Computed values

| Formula | Symmetry | System | Theory | Remark | Result | expt. |
|---|---|---|---|---|---|---|
| tetragonal Zr₃HfO₈ | P4/mmm, tetragonal | at 3 GPa | r2SCAN | - | a 3.580 Å; c-axis lattice parameter 10.12 Å; density 7.425 g cm⁻³; average nearest-neighbor distance 2.190 Å; shortest Hf–neighbor distance in the first coordination shell 2.186 Å; longest center-to-vertex distance in the Hf coordination polyhedron 2.186 Å | - |
| Ag2NiSn | Fm-3m | at 12 GPa | PBEsol | - | a 6.220 Å; density 10.85 g cm⁻³; average nearest-neighbor distance 2.693 Å; shortest Ag–neighbor distance in the first coordination shell 2.693 Å; longest center-to-vertex distance in the Ag coordination polyhedron 2.693 Å; volumetric change -7.796 % | - |
| tetragonal LaYAl₂O₆ | P4/mmm, tetragonal | - | r2SCAN | - | a 3.733 Å; c-axis lattice parameter 7.466 Å; density 6.027 g cm⁻³; average nearest-neighbor distance 2.010 Å; shortest Y–neighbor distance in the first coordination shell 2.601 Å; longest center-to-vertex distance in the Y coordination polyhedron 2.640 Å | - |
| hexagonal Ni₂Ge | P6₃/mmc, hexagonal | at 10 GPa | PBE | - | a 3.971 Å; c-axis lattice parameter 4.991 Å; density 9.259 g cm⁻³; average nearest-neighbor distance 2.360 Å | Ni2Ge (NiAs type, P63/mmc) at ambient pressure: a = 3.95, c = 5.04 Å |
| KLaNb2O6 | P4/mmm | - | PBE | - | a 4.072 Å; c-axis lattice parameter 8.046 Å; density 5.723 g cm⁻³; average nearest-neighbor distance 2.183 Å | - |
| orthorhombic YSc₄N₅ | Immm, orthorhombic | biaxially strained by -0.8% in the (001) plane | r2SCAN | - | a 3.215 Å; cell parameter along the b axis 4.571 Å; c-axis lattice parameter 16.31 Å; density 4.694 g cm⁻³; average nearest-neighbor distance 2.247 Å; shortest Sc–neighbor distance in the first coordination shell 2.231 Å | - |
| trigonal MoSTe | P3̄m1, trigonal | biaxially strained by +1.5% in the (0001) plane | PBE+D3(BJ) | - | a 3.369 Å; c-axis lattice parameter 12.86 Å; density 6.719 g cm⁻³; average nearest-neighbor distance 2.526 Å; shortest S–neighbor distance in the first coordination shell 2.432 Å; longest center-to-vertex distance in the S coordination polyhedron 2.432 Å | - |
| theta-Al₂O₃ | - | [001] axis strained uniaxially by +2.4% | PBEsol | - | a 11.65 Å; cell parameter along the b axis 2.921 Å; c-axis lattice parameter 5.772 Å; density 3.567 g cm⁻³; average nearest-neighbor distance 1.796 Å; shortest Al–neighbor distance in the first coordination shell 1.763 Å | Al2O3 (C2/m): a = 11.86, c = 5.63 Å (powder, X-ray diffraction, on the paper's own axes); unstrained Al2O3 (θ, C2/m): density 3600 kg/m³ (approximate value) |
| CoO | R3m | -2% biaxial strain in the (0001) plane | PBEsol | - | a 3.076 Å; c-axis lattice parameter 7.604 Å; density 5.989 g cm⁻³; average nearest-neighbor distance 1.858 Å; shortest Co–neighbor distance in the first coordination shell 1.858 Å; longest center-to-vertex distance in the Co coordination polyhedron 1.901 Å | unstrained CoO (rock salt, Fm-3m): density 6.44 g/cm³ (303 K, X-ray density) |
| monoclinic MgZnS₂ | Cm, monoclinic | biaxially strained by +2.4% in the (001) plane | r2SCAN | - | a 6.941 Å; cell parameter along the b axis 12.02 Å; c-axis lattice parameter 6.233 Å; density 2.947 g cm⁻³; average nearest-neighbor distance 2.382 Å; shortest Zn–neighbor distance in the first coordination shell 2.346 Å | - |
| tetragonal Pb₂Cd₃ZnSe₆ | P4/mmm, tetragonal | - | r2SCAN | - | a 4.165 Å; c-axis lattice parameter 17.05 Å; density 7.249 g cm⁻³; average nearest-neighbor distance 2.769 Å; shortest Pb–neighbor distance in the first coordination shell 2.945 Å; longest center-to-vertex distance in the Pb coordination polyhedron 3.018 Å | - |
| tetragonal FeS | P4/nmm, tetragonal | at 2 GPa | PBEsol | doubtful | a 3.544 Å; c-axis lattice parameter 4.808 Å; density 4.833 g cm⁻³; average nearest-neighbor distance 2.150 Å; average distance from the Fe site to its 8 nearest neighbors 2.328 Å | FeS (P4/nmm) at ambient pressure: a = 3.68 Å; FeS (mackinawite, P4/nmm) at ambient pressure: density 4.3 g/cm³ (natural mineral, minor Ni, calculated from X-ray cell) |
| tetragonal KMgYN₂ | P4̄m2, tetragonal | at 1 GPa | PBEsol | - | a 4.088 Å; c-axis lattice parameter 6.191 Å; density 2.894 g cm⁻³; average nearest-neighbor distance 2.384 Å; shortest Mg–neighbor distance in the first coordination shell 2.227 Å; longest center-to-vertex distance in the Mg coordination polyhedron 2.227 Å | - |
| hexagonal WPF | P6̄m2, hexagonal | - | rev-vdW-DF2 | - | a 2.829 Å; c-axis lattice parameter 12.96 Å; density 8.642 g cm⁻³; average nearest-neighbor distance 2.417 Å | - |
| trigonal Zn₂PCl | P3m1, trigonal | - | PBE+D3(BJ) | - | a 3.950 Å; c-axis lattice parameter 6.513 Å; density 3.721 g cm⁻³; average nearest-neighbor distance 2.336 Å | - |
| monoclinic PbSn₉ | C2, monoclinic | at 4 GPa | PBEsol | doubtful: the k-mesh, or the interpolation on it, may be too coarse | a 10.20 Å; cell parameter along the b axis 8.217 Å; c-axis lattice parameter 6.133 Å | - |
| tetragonal ZrTiO₄ | P4̄m2, tetragonal | - | PBE | - | a 3.510 Å; c-axis lattice parameter 5.264 Å; density 5.200 g cm⁻³; average nearest-neighbor distance 1.987 Å | ZrTiO4 (orthorhombic, Pbcn): density 5.06 g/cm³ |
| trigonal In₂GaAsSb₂ | P3m1, trigonal | [11̄00] axis strained uniaxially by -1% | PBE | - | a 4.463 Å; c-axis lattice parameter 11.02 Å; density 5.357 g cm⁻³; average nearest-neighbor distance 2.691 Å; shortest Sb–neighbor distance in the first coordination shell 2.685 Å; longest center-to-vertex distance in the Sb coordination polyhedron 2.880 Å | - |
| orthorhombic Pr₂CoC₄ | Ibam, orthorhombic | - | PBE | - | a 7.515 Å; cell parameter along the b axis 10.35 Å; c-axis lattice parameter 5.284 Å | - |
| orthorhombic AgNiAu₂ | Pmm2, orthorhombic | at 16 GPa | r2SCAN | - | a 2.773 Å; cell parameter along the b axis 4.424 Å; c-axis lattice parameter 4.753 Å; density 15.96 g cm⁻³; average distance from the Au site to its 12 nearest neighbors 2.742 Å | - |
| hexagonal SrAgAs | P6₃/mmc, hexagonal | [11̄00] axis strained uniaxially by +1.2% | LDA | - | a 4.475 Å; c-axis lattice parameter 8.143 Å; density 6.413 g cm⁻³; average nearest-neighbor distance 2.803 Å; shortest As–neighbor distance in the first coordination shell 2.570 Å; longest center-to-vertex distance in the As coordination polyhedron 2.580 Å | unstrained SrAgAs (P63/mmc): a = 4.528, c = 8.294 Å (powder XRD) |
| orthorhombic W₂MoO₉ | Cmmm, orthorhombic | biaxially strained by -0.8% in the (100) plane | PBE | - | a 7.478 Å; cell parameter along the b axis 12.79 Å; c-axis lattice parameter 3.799 Å; density 5.555 g cm⁻³; average nearest-neighbor distance 1.905 Å; shortest W–neighbor distance in the first coordination shell 1.899 Å | - |
| MnP-type FeP | - | biaxially strained by -2% in the (001) plane | PBEsol | not the ground state | a 4.994 Å; cell parameter along the b axis 2.947 Å; c-axis lattice parameter 5.783 Å; density 6.776 g cm⁻³; average nearest-neighbor distance 2.190 Å; shortest Fe–neighbor distance in the first coordination shell 2.190 Å | FeP (orthorhombic MnP-type, Pnma): a = 5.197, b = 3.099, c = 5.794 Å (300 K, Pnma setting, diffraction, on the paper's own axes); unstrained FeP (MnP type, Pnma): density 6.07 g/cm³ (298 K) |
| monoclinic W₄Se₇S | Cm, monoclinic | biaxially strained by -2% in the (001) plane | PBE+D3(BJ) | - | a 25.55 Å; cell parameter along the b axis 3.199 Å; c-axis lattice parameter 5.679 Å; density 9.661 g cm⁻³; average nearest-neighbor distance 2.493 Å; shortest S–neighbor distance in the first coordination shell 2.405 Å | - |